First-principles data

According to WC, zinc-blende gallium phosphide(110) surface (F-43m) (9.7 Å film) has an ionization potential (IP) of 5.34 eV. When it is measured, the ionisation energy is 5.95 eV ((110) face).

At the r2SCAN+rVV10 level, a Bi dopant on a Se site (next to 1 Pt and 2 Sn) in SnPtSe4 (P2/m) (1 in 16) (remark: doubtful: it includes the strain energy of another functional's geometry) shows a substitution energy of 1.29 eV.

According to PET-OMat-S (machine-learned potential), Sc2AlN3 (Immm) has an average volume per atom of 10.6 Å3/atom.

According to MACE-MPA-0 (machine-learned potential), a neutral H interstitial defect in HfVN2 (P-6m2) (32-atom cell, from the pure elements) has a ΔEf of -0.04 eV.

According to SevenNet-l3i5 (machine-learned potential), NbSiC2 (P63mc) has an elastic stiffness constant C44 of 43.57 GPa, a νH of 0.353, a speed of sound (longitudinal, polycrystalline) of 7.672 km/s, an aggregate shear-wave velocity VS of 3.655 km/s and a θD from elastic constants of 529.6 K.

At the GGA-PBE level, a neutral P antisite on the Ga site in ordered Ga0.5Al0.5P0.5Sb0.5 (Pmm2) (32-atom cell, from the pure elements) (remark: doubtful: it includes the strain energy of another functional's geometry) shows a ΔEf of 1.72 eV.

At the r²SCAN level, a Ge dopant on an As site (site 2 of 2) in ordered TaAs0.75P0.25 (C2) (1 in 12) (remark: doubtful) shows a substitution energy of 1.14 eV.

According to GGA-PBE, CdInGaSe4 (I-4) has a cell length a of 5.859 Å and a unit-cell edge length c of 11.57 Å.

According to r²SCAN, beta-tin nitride (P63/m) has a CBM effective mass of 0.11 m_e.

According to PBE+D3(BJ), Hf3SnSe3S5 (Cm) has an average nearest-neighbor distance around Sn (CN = 6) of 2.614 Å and an average nearest-neighbor distance around Hf (CN = 6) of 2.605 Å.

At the r²SCAN level, the (10-10) surface plane of VN (vanadium nitride) (P63/mmc) (9.5 Å film) shows a vacuum work function of 4.23 eV. In experiments on VN (Fm-3m), the work function is 3.56 eV.

According to r2SCAN+D3(BJ), ordered Al0.625In0.125Ga0.25Te0.375Se0.625 (Pm) (remark: doubtful) has a CBM effective mass of 0.45 m_e.

At the GGA-PBE level, a film, in (100) orientation, of PdSn (about 9 Å thick) shows a cell length a of 3.993 Å, a cell parameter along the b axis of 6.433 Å, a nearest-neighbor distance averaged over all atoms of 2.705 Å and a geometric thickness (center to center of the outermost atoms) of 8.354 Å.

At the GGA-PBE level, the (001) surface of Sc2Pt (Pnma) (12.4 Å film) shows a nearest-neighbor distance averaged over all atoms of 2.658 Å, a height difference between the highest and lowest nuclei in the film of 10.98 Å and a closest atom–atom distance of 2.585 Å.

According to r2SCAN+D3(BJ), Sn4SSe7 (Pm) has a calculated width of the largest electronic gap close to EF of 0.988 eV and a calculated energy gap between occupied and unoccupied states of 0.988 eV.

According to PBE+D3, a two-dimensional (2D) nanosheet of AlB3N4 has an ionization potential (IP) of 5.64 eV.

At the LDA level, a two-dimensional (2D) nanosheet of CdI2-type magnesium chloride (3 layers) shows an ionization potential (IP) of 8.24 eV.

According to rev-vdW-DF2, a neutral Tl monovacancy in Tl4CdOCl4 (I4/mmm) (30-atom cell) has a cell spin magnetic moment of 0.997 μ_B and a maximum site-projected spin moment of 0.203 μ_B.

According to GGA-PBE, Fe2Co(001) surface (Fmmm) (18.1 Å film) has a surface formation energy of 2.47 J m⁻².

At the GGA-PBEsol level, a Hf dopant on a Nb site in NbMo2 (P-3m1) (1 in 9) shows a cell length a of 3.034 Å, a unit-cell edge length c of 6.218 Å, a mean dopant–neighbour distance over the 12 closest atoms of 2.923 Å and a change in cell volume per atom of 0.645 %.

According to PBE+D3(BJ), a two-dimensional (2D) nanosheet of ordered TiNCl0.75Br0.25 (Fmm2) (2 layers) (remark: doubtful) has an ionization potential (IP) of 6.52 eV.

At the LDA level, β-silicon nitride shows a calculated electronic band gap of 4.16 eV. When Si3N4 (amorphous) is measured, the band gap is 5.0 eV (298 K).

At the PW91 level, Cs2PtC2(11-20) surface (P-3m1) (11.5 Å film) shows an electron affinity (EA) of 1.30 eV.

At the SevenNet-l3i5 (machine-learned potential) level, a neutral In monovacancy in spinel zinc indate (28-atom cell, from the pure elements) shows a ΔEf of 7.86 eV.